## SbSBr [C2/m]
MACE-MPA-0+D3(BJ) (machine-learned potential) results
atomic volume: 27.4 Å^3/atom
expt.: SbSBr (Pnma): volume 26.75 Å³/atom (diffraction)